First-principles data

Calculations on MoCr3V6 [No. 38] with DFT (PBEsol) yield an average volume per atom of 12.5 Å³ per atom.
With WC, we obtain for NaGeO6I [No. 149] a lowest ω_opt(Γ) (< 0 if imaginary) of 150.4 cm⁻¹.
Calculations on ordered Mg0.5Zn0.25Cd0.25Se [No. 82] with DFT (r2SCAN) yield a crystallographic density D_x of 4.336 g cm⁻³, a mean NN distance of 2.518 angstrom, an a-axis length of 5.919 angstrom, a c-axis lattice parameter of 11.86 angstrom and a ⟨d⟩ from the Se site to its 4 NNs of 2.566 angstrom.
With DFT (PBEsol), we obtain for Cd4Hg2TeSSe4 [No. 8] an E_form of -0.42 eV atom⁻¹.
Calculations on Fe3MoSi2 [No. 123] (+0.8% [001] uniaxial strain) with hybrid DFT (HSE06) (remark: without LO-TO splitting) yield a top zone-centre optical mode of 474 cm⁻¹.
Calculations on ordered HgS0.75Te0.25 [No. 115] with hybrid DFT (HSE06) yield a calculated E_g of 0.00 eV.
Calculations on half-Heusler ZrNiGe [F-43m] with hybrid DFT (HSE06) yield an average volume per atom of 16.6 Å³ per atom.
With DFT (PBEsol), we obtain for ordered Ba0.5Ca0.5F2 [No. 141] an E_form of -3.88 eV atom⁻¹.
Calculations on KTO [No. 221] with DFT (r2SCAN) yield an a-axis length of 3.996 angstrom, a crystallographic density D_x of 6.976 g cm⁻³, a mean NN distance of 2.163 angstrom, a shortest center-to-vertex distance in the Ta coordination polyhedron of 1.998 angstrom and a longest Ta bond length in the first coordination shell of 1.998 angstrom. When KTaO3 (Pm-3m) is measured, a = 3.989 Å (cubic perovskite) and the density is 7.012 g/cm³ (cubic perovskite).
Calculations on ScYRb2Se2S2 [No. 10] with vdW-DF2 yield a B_0 of 40 GPa.
With DFT (PBEsol), we obtain for Ga2CuRu [No. 225] (remark: without LO-TO splitting) a top zone-centre optical mode of 194 cm⁻¹.
Calculations on Zr2TiSi6 [C222] with PET-OMat-S (machine-learned potential) yield an average volume per atom of 16.0 Å³ per atom.
Calculations on Ti4C3 [No. 65] with DFT (r2SCAN) yield an average volume per atom of 11.5 Å³ per atom.
With PET-OMat-S (machine-learned potential), we obtain for ordered HgSe0.25Te0.75 [No. 6] a lowest ω_opt(Γ) (< 0 if imaginary) of 16.21 cm⁻¹.
With rev-vdW-DF2, we obtain for Sn3Ge2C [I-4m2] a lowest ω_opt(Γ) (< 0 if imaginary) of 45.96 cm⁻¹.
Calculations on BaRaSe2 [No. 166] with DFT (PBEsol) yield a lowest ω_opt(Γ) (< 0 if imaginary) of 63.00 cm⁻¹, a mean electronic dielectric constant ε_∞ of 5.412, a direction-averaged n(0) of 2.326 and an optical anisotropy Δn (n_e − n_o) of 0.003.